Computed values

Experiment gives WTe2 (1T' monolayer, Pmn21) a band gap of 0.06 eV (monolayer, film, doped, ARPES). Calculations on a sheet of 2H-WTe2 (space group P63/mmc) (1 layer) with r2SCAN+rVV10 yield a theoretical VBM–CBM gap of 1.18 eV.
With WC, we obtain for the point defect $\mathrm{v_{Nb}}^{0}$ in Ti$_{2}$NbN$_{3}$ (space group P$\bar{1}$) (24-atom supercell, elemental reference states) (remark: doubtful: it includes the strain energy of another functional's geometry) an E$_{form}$ of 1.64 eV.
When undoped GaAs (zincblende, F-43m) is measured, the band gap is 1.42 eV (298 K). With TASK, we obtain for the point defect $\mathrm{O_{i}}^{0}$ in GaAs (space group P3m1) (supercell of 36 atoms) a theoretical largest gap near E$_{F}$ of 1.491 eV and a theoretical occupied-unoccupied gap of 1.491 eV.
With HSE06+D3(BJ), we obtain for Sb substituting for S in Cd2STe (space group P3m1) (under +3% of biaxial strain in the (0001) plane (on the ordered crystal's own axes), 16.7% Sb) a theoretical largest gap near E$_{F}$ of 0.942 eV and a theoretical occupied-unoccupied gap of 0.000 eV.
Calculations on a (101) slab of cooperite (PtS) (film thickness 12.1 Å) with GGA-PBEsol yield a VBM depth below vacuum of 5.38 eV.
Calculations on CrFeAs$_{2}$ (space group Pmc2$_{1}$) with SevenNet-l3i5 (machine-learned potential) (remark: doubtful: it relaxed to a cell whose proportions differ from the given one's by over 8%) yield a wavenumber of the lowest-lying optical phonon at the Brillouin zone centre (negative if imaginary) of 106.8 cm-1.
With r²SCAN, we obtain for a neutral O interstitial in Ag9Ga2Sn (space group P-3) (36-atom cell) a largest displacement of a host atom of 0.571 Å.
With r2SCAN+rVV10, we obtain for CuAl2-type Zr$_{2}$Ni a DOS near E$_{F}$ (about ±0.4 eV) of 1.067 states/eV per atom.